Au5Ca in P6/mmm, no. 191; r2SCAN meta-GGA; average volume per atom: 20.6 Å3/atom
ReCs3O4 in I-42m, no. 121; r2SCAN meta-GGA; average volume per atom: 24.1 Å3/atom
lanthanum cobaltate in Imma, no. 74; HSE06 hybrid DFT (remark: doubtful); average volume per atom: 10.9 Å3/atom; vs expt.: LaCoO3 (Pm-3m): volume 11.15 Å³/atom (diffraction)
Ni3YSi2 in P6/mmm, no. 191; HSE06 hybrid DFT; average volume per atom: 13.7 Å3/atom
Ruddlesden–Popper Ti2Sr3O7, under biaxial strain of -3% in the (110) plane; rigid-ion Morse (force field); average volume per atom: 12.6 Å3/atom; vs expt.: unstrained Ti2Sr3O7 (I4/mmm): volume 12.92 Å³/atom (diffraction)
Cu3AgCo in R3m, no. 160, under biaxial strain of -1% in the (0001) plane; r2SCAN meta-GGA; average volume per atom: 12.5 Å3/atom
CuCa2BaSi2O8 in P-3m1, no. 164; MACE-MPA-0 (machine-learned potential); average volume per atom: 12.9 Å3/atom
ZrPo in P6_3/mmc, no. 194; PET-MAD-S 1.6 (machine-learned potential); average volume per atom: 26.7 Å3/atom; vs expt.: volume 24.30 Å³/atom (diffraction)